Simulation summary

According to DD-RSH-CAM, a silicon dopant on a carbon site (Si_C) in K2NaAg3C6N6 (space group P-31m, No. 162) (1/12 substitution) has a calculated widest DOS gap near the Fermi level E_F of 5.431 eV and a calculated energy separation between the highest filled and lowest empty states of 5.431 eV. According to BEEF-vdW, defect chalcopyrite zinc gallium selenide has a calculated widest DOS gap near the Fermi level E_F of 1.571 eV and a calculated energy separation between the highest filled and lowest empty states of 1.571 eV. When it is measured, the band gap is 2.47 eV (powder, 295 K, diffuse reflectance). According to DFT-HSE06, a neutral Se vacancy (site 1 of 2) in In2Ga2S3Se3 (space group C2) (30-atom cell) has a calculated widest DOS gap near the Fermi level E_F of 0.260 eV. According to PBEsol0, SnGe3S2Se2 (space group Cm) has a calculated widest DOS gap near the Fermi level E_F of 1.928 eV and a calculated energy separation between the highest filled and lowest empty states of 1.928 eV. At the DFT-HSE06 level, a tin dopant on a silicon site (Sn_Si) in sillimanite (Al2SiO5) (space group Pnma, No. 62) (1/4 substitution) shows a calculated widest DOS gap near the Fermi level E_F of 5.722 eV and a calculated energy separation between the highest filled and lowest empty states of 5.722 eV. In experiments on undoped Al2SiO5 (Pnma), the band gap is 9.1 eV (single crystal, XPS valence edge plus core-level electron energy loss onset). At the DFT-r2SCAN level, a neutral sodium vacancy defect (Vac_Na) (site 2 of 2) in Na2NiSnO4 (space group P2/m, No. 10) (32-atom supercell) shows a calculated widest DOS gap near the Fermi level E_F of 1.605 eV and a calculated energy separation between the highest filled and lowest empty states of 0.000 eV. At the DFT-HSE06 level, a neutral sulfur vacancy defect (Vac_S) (next to 1 Pt and 2 Sn) in a sheet of Sn2PtS6 (27-atom supercell) shows a calculated widest DOS gap near the Fermi level E_F of 1.754 eV and a calculated energy separation between the highest filled and lowest empty states of 1.754 eV. According to r2SCAN+rVV10, a strontium dopant on a magnesium site (Sr_Mg) in magnesium aluminate spinel (space group Fd-3m, No. 227) (1/8 substitution) has a calculated widest DOS gap near the Fermi level E_F of 5.625 eV and a calculated energy separation between the highest filled and lowest empty states of 5.625 eV. According to TASK, Al6PAs4Sb (space group Pm, No. 6) has a calculated widest DOS gap near the Fermi level E_F of 1.729 eV and a calculated energy separation between the highest filled and lowest empty states of 1.729 eV. At the PBE0 level, Li2BrI (space group Cm, No. 8) shows a calculated widest DOS gap near the Fermi level E_F of 5.984 eV and a calculated energy separation between the highest filled and lowest empty states of 5.984 eV. At the DD-PBE0 level, 8H-silicon carbide (space group P6_3mc, No. 186) shows a calculated widest DOS gap near the Fermi level E_F of 2.739 eV and a calculated energy separation between the highest filled and lowest empty states of 2.739 eV. In the lab, it shows a band gap of 2.86 eV (8H, indirect, exciton gap). At the DD-r2SCANH level, ε-InSe (space group P-6m2) shows a calculated widest DOS gap near the Fermi level E_F of 1.582 eV and a calculated energy separation between the highest filled and lowest empty states of 1.582 eV. Experiment gives it a band gap of 1.31 eV (4 K, near-band-edge photoluminescence peak). At the DFT-HSE06 level, Sn3PtS4Se4 (space group P3m1, No. 156) shows a calculated widest DOS gap near the Fermi level E_F of 1.087 eV and a calculated energy separation between the highest filled and lowest empty states of 1.087 eV. At the DD-RSH-CAM level, neutral interstitial hydrogen (H_i) in CsHgAlF6 (space group P312, No. 149) (27-atom supercell) (remark: doubtful) shows a calculated widest DOS gap near the Fermi level E_F of 4.476 eV. At the DD-RSH-CAM level, a neutral At vacancy in KAt (space group Fm-3m) (32-atom cell) shows a calculated widest DOS gap near the Fermi level E_F of 3.554 eV, a calculated energy separation between the highest filled and lowest empty states of 1.157 eV, a total spin magnetic moment of the cell of 1 μB and a largest local magnetic moment (spin contribution) of 0.005 μB. According to DFT-HSE06, a phosphorus dopant on a selenium site (P_Se) (next to 4 Zn) in MgZnSSe (space group Cm, No. 8) (doped with 16.7% phosphorus) has a calculated widest DOS gap near the Fermi level E_F of 2.684 eV and a calculated energy separation between the highest filled and lowest empty states of 0.000 eV.